DFT results

Within optB88-vdW, a Mn-for-Pd substitution in Pd₂In₃ (P3̄m1) (1 in 12) is found to have a net spin moment of the cell of 3.416 μB and a largest spin moment on one atom of 3.378 μB.

Within HISS, a Cs₂PdI₂Cl₄(100) slab (I4/mmm) (16.1 Å film) is found to have a calculated smallest direct gap of 2.434 eV.

Within PBEsol, a CoAg₃Cu₂(110) slab (C2/m) (10.3 Å film) is found to have a surface energy of 1.48 J/m².

a Pd₂AuZn(110) slab (Fm3̄m) (4.4 Å film) was studied in r²SCAN, where its surface energy equals 1.25 J/m².

A neutral vacant Cu site in ZrNi₄Cu (F4̄3m) (24-atom cell, from the pure elements) was studied in r²SCAN+SOC, where its defect formation energy equals 1.71 eV.

Within OFR2, HfTi₂Cu₃Ga₃ (Amm2) is found to have a calculated band gap of 0.00 eV.

Within PBEsol, a neutral Ag vacancy in Ti5AgAl4 (P4/mmm) (40-atom cell, from the pure elements) is found to have a defect formation energy of 1.75 eV.

A Cd-for-Au substitution (9-fold site) in SrAu₄Zn₆ (P6̄m2) (12.5% Cd) was studied in HSE06, where its density of states within about 0.4 eV of the Fermi level equals 0.333 states/eV per atom.

SrSc₂S₃O (Cmc2₁) was studied in r²SCAN, where its calculated band gap equals 1.23 eV.

silver metaborate (C2/c) was studied in GW (G0W0@r²SCAN), where its calculated smallest direct gap equals 3.606 eV.

a HfZr₅N₅(100) slab (C2/m) (14.5 Å film) was studied in r²SCAN, where its surface energy equals 2.89 J/m².

Within r²SCAN+D3(BJ)-ATM, a neutral O interstitial in Ba4Cu3O6Se (Im-3m) (28-atom cell, from the pure elements) is found to have a defect formation energy of -0.78 eV.

Cd₃HgZnS₅ (P1) was studied in mBEEF, where its calculated widest gap near the Fermi level equals 1.436 eV and its calculated gap between filled and empty levels equals 1.436 eV.

Neutral Al on the Ni site in LaNi₂Al₃ (P6/mmm) (54-atom cell, from the pure elements) was studied in r²SCAN, where its defect formation energy equals 0.31 eV.

Within HSE06, the (100) surface of Sn5SSe4 (C2/m) (12.1 Å film) (remark: doubtful: the cells may differ in a second way, such as a distortion that only some of them made, so their differences needn't come from the stated change) is found to have a calculated band gap of 1.17 eV.

Within r²SCAN, TiPdGe (P6̄2m) is found to have a lattice constant a of 6.595 Å, a lattice constant c of 3.721 Å, a density of 8.065 g/cm³, a mean distance to the nearest neighbour of 2.563 Å and a mean distance from Ge to its 9 nearest neighbours of 2.625 Å. As measured, it has a = 6.603, c = 3.7 Å (293 K, diffraction).